Formula & Space group & Case & experiment & Method & Result \\
\hline
cassiterite (tin dioxide) & - & - & - & mBJ & hole effective mass (harmonic mean over directions) 1.730 mₑ \\
monoclinic NiCuAl₂ & P2/m & (001)-plane biaxial strain: -1% & - & PET-OMat-S (machine-learned potential) & volume 12.8 Å3/atom \\
HfZr6TiN8 & P2/m & - & - & r2SCAN & shortest N–neighbor distance in the first coordination shell 2.214 Å; distance from N to its farthest first-shell neighbor 2.323 Å \\
L12 PdCu₃ & Pm-3m & - & volume = 12.56 Å³/atom (diffraction) & MEAM (force field) & volume 12.0 Å3/atom \\
NbVO5 & Cm & +2.25% shear strain between [010] and [100] & - & r2SCAN & ⟨d_NN⟩ 1.765 Å; shortest Nb–neighbor distance in the first coordination shell 1.772 Å; distance from Nb to its farthest first-shell neighbor 1.952 Å \\
monoclinic copper thiophosphate & Pc & - & Cu3PS4 (Pmn21): volume = 17.52 Å³/atom (diffraction) & PBEsol & volume 17.5 Å3/atom \\
rhombohedral Ge₂Sb₄Se₃Te₅ & R3m & - & - & rev-vdW-DF2 & volume 29.1 Å3/atom \\
ZrWMo2S8 & Pmm2 & +2% uniaxial strain along [100] & - & PBE+D3(BJ) & volume 18.4 Å3/atom \\
rhombohedral Sr₂HgB₂O₆ & R-3m & (0001)-plane biaxial strain: -1% & - & PBE & effective mass of electrons 0.36 mₑ \\
Ga7Te10 & R32 & at 4 GPa & Ga7Te10 (R32) at ambient pressure: volume = 31.10 Å³/atom (diffraction) & r2SCAN & volume 28.7 Å3/atom \\
MnFe4Pd2Ni3 & P4mm & - & - & PBE & electronic density of states near the Fermi level (within about 0.2 eV) 0.778 states/eV per atom; electron spin polarization in an energy window around E_F -54.52 %; largest on-site spin moment 3.514 μB \\
orthorhombic In₂GaP₃ & Imm2 & +4.5% shear deformation between [010] and [001] & - & MACE-MPA-0 (machine-learned potential) & lowest Γ-point phonon frequency excluding acoustic modes (imaginary reported as negative) 73.63 cm⁻¹ \\
zircon-type thulium vanadate & - & -2% uniaxial strain parallel to [110] & - & PBE & mean lateral strain ε_lat 0.777 % \\
tetragonal Li₂SrGeS₄ & I-42m & (001)-plane biaxial strain: -0.8% & - & PBE+D3 & hole effective mass (harmonic mean over directions) 0.830 mₑ; energy relative to the unstrained structure 0.723 meV/atom; half-trace of the in-plane stress tensor (compression negative) -0.692 GPa \\
rhombohedral Zn₂ScAl₃O₈ & R-3m & - & - & MACE-MPA-0 (machine-learned potential) & lowest Γ-point phonon frequency excluding acoustic modes (imaginary reported as negative) 160.5 cm⁻¹ \\
ZnSnBr₆ & - & isolated sheet, biaxial in-plane strain ε = +1% & - & RPBE+D3 & energy relative to the unstrained structure 0.811 meV/atom; mean in-plane stress (σ_xx + σ_yy)/2 (negative in compression) 0.314 N/m \\